First-principles data

2H Cu3Al martensite
functional: PBE
V/N: 12 Å³ per atom

WSSe (space group #160), nanosheet, 1-layer
functional: RPBE
remark: doubtful
average electron effective mass: 0.66 m₀

Co3NiSi8 (space group Cmmm), Ru substituting for Co (site 2 of 2), 1 in 6
functional: r2SCAN
electronic density of states near the Fermi level (within about 0.4 eV): 0.265 states/eV per atom

ordered Sn0.5Ge0.5O2 (010) surface (space group #14), 9.8 Å slab
functional: PBEsol
electron affinity χ: 6.5 eV

hexagonal magnesium diboride
functional: SevenNet-0 (machine-learned potential)
V/N: 10 Å³ per atom
measured: volume 9.68 Å³/atom (diffraction)

hafnium nitride (HfN) (space group #194), (10-10) facet, 5.4 Å slab
functional: r2SCAN
remark: doubtful
work function φ: 4.0 eV
measured: HfN (Fm-3m): work function 3.7 eV

BeSiP2 (11-20) surface (space group #160), 7.2 Å slab
functional: r2SCAN+D3(BJ)
ionization potential: 5.7 eV

rubidium hexafluoronickelate(IV) (Rb2NiF6) (space group #225)
functional: PBEsol
lattice parameter along the a axis: 8.411 Å
measured: a = 8.462 Å (diffraction)

Rb2Cs2Se3S3 (space group Cm), (010) surface, 15.9 Å film
functional: PBE
average nearest-neighbor distance: 2.722 Å
slab thickness between the outermost nuclei: 15.65 Å
shortest interatomic distance: 2.080 Å

Tl2AlInSe4 (100) surface (space group #121), 8.0 Å slab
functional: rev-vdW-DF2
ionization potential: 6.0 eV

face-centered cubic aluminum (110) surface, 9.9 Å slab
functional: PBE+D3(BJ)
calculated band-gap energy: 0.0 eV
measured: bulk Al (Fm-3m): band gap 0 eV (a metal, no gap)

Li2NbBiO6 (11-20) surface (space group #148), 5.2 Å slab
functional: HSE06@PBE
ionization potential: 8.0 eV